compound	symmetry	system	functional	remark	result	measured
GaSc₅N₆	Pmmm	substitutional C impurity at the N site (C_N) (site 2 of 4), substitution level 1/24	DFT-r2SCAN	doubtful	calculated widest gap near the Fermi level 0.513 eV	-
KF	Pm-3m	Br substituting for F, 1 in 16	DFT-HSE06	-	calculated widest gap near the Fermi level 7.406 eV; calculated gap between filled and empty levels 7.406 eV	undoped KF (Fm-3m): band gap = 11.0 eV
ScLuLa₄O₉	Cm	-	RS-DDH	-	calculated widest gap near the Fermi level 5.809 eV; calculated gap between filled and empty levels 5.809 eV	-
chalcopyrite MgSiAs2	I-42d	-	DFT-HSE06	-	calculated widest gap near the Fermi level 1.831 eV; calculated gap between filled and empty levels 1.831 eV	optical gap = 1.83 eV (at an unstated temperature)
Cd₃Mg₃S₅Te	Cm	substitutional P impurity at the S site (P_S) (site 3 of 5), substitution level 1/15	M06-SX	doubtful	calculated widest gap near the Fermi level 1.733 eV; net spin moment of the cell 1 μB	-
LaBi2O4I	P4/mmm	Sn substituting for Bi, 1 in 8	DFT-HSE06	doubtful	calculated widest gap near the Fermi level 0.873 eV	-
Ga₂MnS₃Te	P1	substitutional Zn impurity at the Ga site (Zn_Ga) (site 1 of 2), substitution level 1/10	PBE0	doubtful	calculated widest gap near the Fermi level 1.647 eV	-
α-W₂La₂O₉	-	-	optB88-vdW	-	calculated widest gap near the Fermi level 3.210 eV; calculated gap between filled and empty levels 3.210 eV	-
Ni₅Ba₆O₁₅	R32	-	PBEsol+U	-	calculated widest gap near the Fermi level 0.969 eV; calculated gap between filled and empty levels 0.969 eV	-
In3Al3As4Sb2	Cm	neutral O interstitial, 36-atom cell	M05	-	calculated widest gap near the Fermi level 1.542 eV; calculated gap between filled and empty levels 1.542 eV	-
ordered Hg₀.₂₅Zn₀.₇₅S	R3m	neutral Zn on the Hg site (Zn_Hg) (site 1 of 2), supercell size: 48 atoms	B3LYP	-	calculated widest gap near the Fermi level 1.963 eV; calculated gap between filled and empty levels 1.963 eV	-
ordered In₀.₃₇₅Ga₀.₆₂₅Se₀.₆₂₅S₀.₃₇₅	P3m1	-	r2SCAN+D3(BJ)	-	calculated widest gap near the Fermi level 1.263 eV; calculated gap between filled and empty levels 1.263 eV	-